First-principles data

Measurements on MoSe2 (P63/mmc) find a formation enthalpy of -234.2 kJ/mol (powder, 298.15 K, fluorine-combustion calorimetry). At the r2SCAN+rVV10 level, 3R-MoSe2 shows a formation enthalpy of -0.75 eV/atom.
At the r2SCAN, for the best-conducting or the mean polarisation level, ThGe (Fm-3m) (remark: above a zero of ε1 at 0.21 eV that is too damped to count) shows an energy of the lowest-lying plasmon mode for the most conducting or the mean polarization of 11.40 eV.
According to DFT-r2SCAN, monoclinic Hf2IrAl3 (P21/m, no. 11) has a modulus of rigidity of 55 GPa and an elastic modulus of 145 GPa.
In the lab, ZrSe2 (hexagonal, P-3m1) shows a density of 5.48 g/cm³. According to rev-vdW-DF2, rhombohedral ZrSe2 (R-3m, no. 166) has a theoretical density of 5.30 g cm⁻³ and a signed distance to the hull of all other phases (positive above) of 13 meV per atom.
At the HSE06+D3 level, rhombohedral Ag2Sn2Te3 (R-3m, no. 166) shows a net spin moment of 0.00 Bohr magnetons per atom.
At the DFT-HSE06 level, Na2CaTa2Nb2O8 (Pbcm) shows a theoretical band gap of 2.22 eV.
At the Boltzmann equation in r2SCAN+rVV10, with Ge's mass set to 207 level, orthorhombic YGeTe3 (Cmc21, no. 36) (temperature: 300, mass of: Ge, mass: 207.0) shows a coherence fraction κ_C/(κ_P + κ_C) at 300 K from r2SCAN BTE calculations with one element's mass modified of 2.70 %, a 4-phonon to total scattering rate ratio τ_4ph⁻¹/τ_tot⁻¹ for heat-carrying modes with one element's mass rescaled (phonon BTE, r2SCAN, 300 K) of 7.1 %, a mean free path Λ_50 at which the normalized cumulative κ_lat reaches 0.5 (r²SCAN BTE, one element's mass modified, T = 300 K) of 86.5 nm, a r2SCAN phonon thermal conductivity in the a direction at 300 K from Boltzmann transport theory with one element's mass artificially altered of 3.38 W/m·K, a b-axis lattice thermal conductivity at 300 K (BTE, r2SCAN) with the atomic mass of one element changed of 3.42 W/m·K and a c-axis lattice thermal conductivity at 300 K from the Boltzmann transport equation in r2SCAN with the atomic mass of one element altered of 0.91 W/m·K.
At the DFT-HSE06 level, cubic Na16In4GeTe12 (I23, no. 197) shows a static relative permittivity of 13.9.
At the G0W0 from r2SCAN (with r2SCAN's spin-orbit coupling added) level, wurtzite-derived Mg2SbN3 shows a smallest direct bandgap in single-shot GW (G₀W₀) with spin–orbit effects of 3.08 eV and a theoretical difference between the direct and fundamental band gaps (G0W0+SOC) of 0.00 eV.
According to DFT-r2SCAN, TiCo4Be3 (Im-3m) has a modulus of rigidity of 117 GPa and an elastic modulus of 295 GPa.
At the DFT-r2SCAN level, the (100) facet of orthorhombic ThOsSb3 (Pbcm, no. 57) (remark: perhaps lowered by a distortion) shows a specific surface energy of 0.99 J/m2.
At the DFT-PBEsol level, the (211) surface of Nb6InSb (Pm-3) shows a specific surface energy of 2.09 J/m2.
At the r2SCAN with independent particles and G0W0's gap level, rhombohedral MgPdO3 (R-3, no. 148) (gap: G0W0, wavelength: 193, thickness: 500) shows a spread in the absorption edge across light polarizations of 0.02 eV, an α(193 nm) of 141.85 per μm, a theoretical maximum solar cell efficiency for a film 500 nm thick of 2.0 %, an ion-clamped dielectric constant within the independent-particle approximation (IPA) of 6.39 and an Abbe's number of 9.9.
According to r2SCAN+U, orthorhombic NiPt3O6 (Pbam, no. 55) has a modulus of rigidity of 77 GPa and an elastic modulus of 208 GPa.
According to DFT-r2SCAN, tetragonal LaAcTc2O10 (P-4m2, no. 115) has a theoretical density of 4.80 g cm⁻³, a signed distance to the hull of all other phases (positive above) of 28 meV per atom and an atomisation energy per atom of 5.76 eV/atom.
According to DFT-HSE06, pyrochlore Y2Ge2O7 has a theoretical band gap of 5.28 eV.
According to DFT-r2SCAN, monoclinic ScAsS (P21/m, no. 11) has a theoretical density of 3.78 g cm⁻³, an atomisation energy per atom of 4.74 eV/atom and a density of states at the Fermi level of 0.062 per eV per atom.
According to strained cells' levels (r2SCAN, without spin-orbit coupling), hexagonal KSnSb (P63mc, no. 186) (temperature: 600, bands: hse06, carriers: electrons, doping: 19) has an electron DP constant of 2.1 eV.
At the r2SCAN+U level, triclinic NaAgCu2O4 (P-1, no. 2) shows a bulk modulus B of 104 GPa.
According to Boltzmann equation in r2SCAN+U, monoclinic CaCuPt2O6 (C2/m, no. 12) has a wave-like tunneling fraction of the lattice thermal conductivity at 300 K from the Boltzmann transport equation with r2SCAN+U of 2.00 % and a mean relative phonon linewidth at 300 K (BTE, r2SCAN+U) of 1.50 %.
At the strained cells' levels (r2SCAN, without spin-orbit coupling) level, tetragonal Ag2InGaTe4 (I-4, no. 82) (temperature: 900, bands: hse06, carriers: holes, doping: 19) shows a hole deformation potential of 2.7 eV.
According to DFT-r2SCAN, rhombohedral ZnGaPS (R3m, no. 160) has a theoretical band gap of 2.28 eV.
According to r2SCAN+U, orthorhombic Tl2TiO3 (Pnma, no. 62) has a theoretical band gap of 2.32 eV.
At the G0W0 from r2SCAN (with r2SCAN's spin-orbit coupling added) level, hexagonal LaB3O6 (P63, no. 173) shows a smallest direct bandgap in single-shot GW (G₀W₀) with spin–orbit effects of 8.98 eV and a theoretical difference between the direct and fundamental band gaps (G0W0+SOC) of 0.04 eV.
According to DFT-r2SCAN, the (112) facet of tetragonal Nb4WSi3 (I4/mcm, no. 140) has a work function of 3.85 eV.
At the DFT-r2SCAN level, Nb2MoB6 (R-3m) shows an average volume per atom of 9.1 Å^3/atom.
At the perturbation theory (r2SCAN) level, cubic MoSBr (F-43m, no. 216) (temperature: 900, bands: hse06, carriers: electrons, doping: 19) shows an AMSET input high-frequency relative permittivity of 7.5.
At the Ziman's formula (on r2SCAN's electron-phonon coupling, with PBEsol's spin-orbit correction) level, hexagonal TaRu7 (P-6m2, no. 187) shows a d ln ρ_e-ph/dT at T = 300 K (r2SCAN, SOC-corrected where applicable) of 0.371 % per K.
At the DFT-PBEsol level, tetragonal Li2GaNb3O10 (I-4m2, no. 119) shows a theoretical density of 4.42 g cm⁻³, a signed distance to the hull of all other phases (positive above) of 162 meV per atom and a density of states at the Fermi level of 0.07 per eV per atom.
When GeSe (Pnma) is measured, the volume is 22.91 Å³/atom (diffraction). At the HSEsol level, rocksalt GeSe shows an average volume per atom of 21.4 Å^3/atom.
At the DFT-r2SCAN level, the (017) surface of Fe5CoB2 (Amm2) shows a specific surface energy of 2.60 J/m2.
At the r2SCAN, from the optical spectrum level, monoclinic Mo3O6F2 (P2/m, no. 10) (wavelength: 555, thickness: 200) shows a conduction-electron plasma energy of 3.87 eV.